First-principles data

compound & symmetry & case & method & cell volume per atom [A^3/atom] & experimental value \\
\hline
Fe$_{2}$TiO$_{5}$ & Cmcm, orthorhombic & +1.5% biaxial strain in the (100) plane & CHGNet 0.3.0 (machine-learned potential) & 12.0 & unstrained Fe2TiO5 (Cmcm): volume = 11.32 Å³/atom (diffraction) \\